Calculated properties

Formula, Space group, Case, measured, Method, Remark, Result
Mg₂ScPd₉, "R3̄m, no. 166", -, -, DFT (PBEsol), -, density of electronic states g(E) within roughly 0.4 eV on either side of the Fermi level 0.657 states/eV per atom
Mo2RuCo, P4/mmm, -, -, MACE-MPA-0 (machine-learned potential), -, modulus of rigidity (Hill average) 102.0 GPa; modulus of elasticity (Hill average) 271.5 GPa; elastic constant C11 359.6 GPa; elastic constant C12 231.0 GPa; elastic constant C13 206.0 GPa; elastic constant C33 394.2 GPa
Pt₅NiCu₄, "P4/mmm, no. 123", -, -, PET-OMat-S (machine-learned potential), -, heat of formation -0.1 eV per atom
WRh₂Al, "P4/mmm, no. 123", "(100) biaxial strain, ε = +1%", -, vdW-DF-cx, -, density of electronic states g(E) within roughly 0.2 eV on either side of the Fermi level 0.331 states/eV per atom; average vF 5.733 10⁵ m/s
Pt3CuGe6, R-3m, -, -, r2SCAN meta-GGA, -, a-axis lattice constant 4.079 Å; length of lattice vector c 36.52 Å; theoretical density 10.27 g/cm3; average nearest-neighbor distance 2.562 Å; minimum distance from Pt to its nearest neighbors 2.518 Å; longest center-to-vertex distance in the Pt coordination polyhedron 2.674 Å
In2Ga3P4Sb, Cm, -2.4% uniaxial strain along [010], -, r2SCAN meta-GGA, -, average volume per atom 24 Å3/atom
KAgGe₂H₆, "Pm, no. 6", -, -, r2SCAN meta-GGA, -, average electron effective mass 0.74 m_e
NaInO2, R-3m, -2.4% uniaxial strain along [1-100], "unstrained NaInO2 (rhombohedral delafossite, R-3m): band gap = 3.9 eV (powder, diffuse reflectance spectroscopy)", r2SCAN0, -, calculated electronic band gap 4.7 eV
Ba₂SeH₂, "I4/mmm, no. 139", -, -, SCAN, doubtful: it includes the strain energy of another functional's geometry, heat of formation -1.3 eV per atom
molybdenum diarsenide, "C2/m, no. 12", "+2% equibiaxial strain in (010), other strain components zero", -, PET-MAD-S 1.6 (machine-learned potential), -, total energy per atom referenced to zero strain 13.21 meV atom⁻¹; ⟨σ∥⟩ (tension positive) 5.826 GPa
ordered Rh₅Sn₀.₅Ge₂.₅, "Pm, no. 6", -, -, DFT (PBEsol), -, average volume per atom 14 Å3/atom
Zr₃SSe₃Te₂, "P3m1, no. 156", "(0001) biaxial strain, ε = +2.4%", -, rev-vdW-DF2, -, average volume per atom 27 Å3/atom